DFT results

α-CW2 (P-3m1) by AM05 -> volume 12.2 Å³ per atom
triclinic C3H3N7O3 (P-1, #2), under biaxial strain of -0.8% in the (100) plane by PET-MAD-S 1.6+D3(BJ) (machine-learned potential) -> volume 10.6 Å³ per atom; vs observed: unstrained C3H3N7O3 (P-1): volume 10.86 Å³/atom (150 K, diffraction)
triclinic Hg6TeSe5 (P1, #1) by PBEsol -> volume 26.1 Å³ per atom
monoclinic CdLi2SiS2Se2 (Cc, #9), under biaxial strain of -0.75% in the (001) plane by PBEsol -> volume 21.5 Å³ per atom
BaSrRh2O6 (P3m1), +3.6% biaxial strain in the (0001) plane by PBEsol -> volume 14.7 Å³ per atom
rhombohedral CGa4F6O (R3m, #160), at 1 GPa by LDA -> volume 14.6 Å³ per atom
orthorhombic IrAsTe (Pca2_1, #29), uniaxial [010] strain of -2.25% by PBEsol -> volume 19.3 Å³ per atom
tetragonal VTiGe (I4/mmm, #139) by MACE-MPA-0 (machine-learned potential) -> volume 15.1 Å³ per atom
monoclinic Pt6Hf4CdMg3 (Pm, #6) by r²SCAN -> volume 18.7 Å³ per atom
Nb5W2 (I4/mmm) by PBEsol -> volume 16.9 Å³ per atom
monoclinic Ti2WCr3C6 (C2/m, #12), uniaxial [010] strain of -4.5% by r²SCAN -> volume 9.4 Å³ per atom
orthorhombic Lu3CP (Cmcm, #63) by PBEsol -> volume 18.4 Å³ per atom
hexagonal AlIrLu (P-62m, #189), under biaxial strain of -1.2% in the (0001) plane by PBEsol -> volume 17.9 Å³ per atom
trigonal InSiTe3 (P-31m, #162), under biaxial strain of -0.5% in the (0001) plane by HSE06+D3 -> volume 31.2 Å³ per atom
La4NiPt3Sn2 (Cm) by SevenNet-l3i5 (machine-learned potential) (remark: doubtful: it relaxed to a cell whose proportions differ from the given one's by over 8%) -> volume 24.8 Å³ per atom
monoclinic Co5Ti (Cm, #8), under biaxial strain of +0.75% in the (010) plane by MACE-MPA-0 (machine-learned potential) -> volume 11.7 Å³ per atom